Calculations on an isolated sheet of indium monoselenide (InSe) (uniaxial strain of -1.2% in the sheet plane, transverse to the shortest primitive vector) with PBE yield a total energy per atom referenced to zero strain of 0.978 meV atom⁻¹ and a σ<sub>2D</sub> (uniaxial, tensile positive) of -0.573 N/m. Calculations on rhombohedral SnSi<sub>5</sub>N<sub>8</sub> [#166] with PET-OMat-S (machine-learned potential) yield a B<sub>0</sub> of 253 GPa. Calculations on hexagonal cesium manganese iodide (CsMnI<sub>3</sub>) [#194] (+3% biaxial strain parallel to (0001)) with r2SCAN yield a magnetic moment per atom of 0.00 μ_B/atom. Calculations on monoclinic ZrWMo<sub>2</sub>N<sub>4</sub> [#10] (+2% biaxial strain parallel to (010)) with PBE yield a theoretical band gap of 0.00 eV. With revPBE, we obtain for trigonal GaBP<sub>2</sub> [#156] a theoretical band gap of 0.41 eV. Calculations on tetragonal NiW [#123] with SevenNet-l3i5 (machine-learned potential) yield a volume per atom of 13.3 Å³ per atom. With PBEsol, we obtain for monoclinic ordered In$_{0.25}$Al$_{0.25}$Ga$_{0.5}$As$_{0.5}$P$_{0.5}$ [Pm, #6] a directional harmonic mean hole mass ⟨1/m<sub>h</sub>*⟩⁻¹ of 0.196 m0. Calculations on ferroelectric LN with GW (G₀W₀@PBE) yield a theoretical band gap of 5.01 eV. Experiment gives it a band gap of 3.9 eV. With r2SCAN, we obtain for tetragonal Sn<sub>3</sub>GeO<sub>8</sub> [#121] (+2.4% biaxial strain parallel to (001)) a theoretical minimum vertical band gap of 1.399 eV. Calculations on monoclinic WMoO<sub>4</sub> [#8] (at 4.5 gigapascals) with LDA yield a theoretical band gap of 0.76 eV. Calculations on rutile-type PdF2 [P42/mnm] with PBEsol yield a volume per atom of 13.4 Å³ per atom. Experiment gives it a volume of 13.87 Å³/atom (diffraction). Calculations on tetragonal TiPb<sub>3</sub>O<sub>6</sub> [#123] with LDA yield an average electron effective mass of 0.23 m0. With GFN1-xTB (tight binding), we obtain for an isolated sheet of MoSSe (both in-plane lattice constants changed by +2%) a total energy per atom referenced to zero strain of 7.763 meV atom⁻¹ and an average in-plane stress (tensile positive) of 1.880 N/m. Calculations on monoclinic HgZn<sub>3</sub>S<sub>4</sub> [#6] (+3% biaxial strain parallel to (010)) with Stillinger-Weber (force field) (remark: without LO-TO splitting) yield a maximum zone-center phonon frequency (no LO-TO splitting) of 450 1/cm. With MACE-MPA-0 (machine-learned potential), we obtain for B2 NiMn [Pm-3m] (at 1.5 GPa) a volume per atom of 12.5 Å³ per atom. When NiMn (Pm-3m) at ambient pressure is measured, the volume is 13.23 Å³/atom (diffraction). With r2SCAN, we obtain for trigonal CdSnSeTe [#156] (constrained to the CdZnSeTe lattice) a lowest optical phonon frequency at Γ (imaginary shown as negative) of -42.65 1/cm.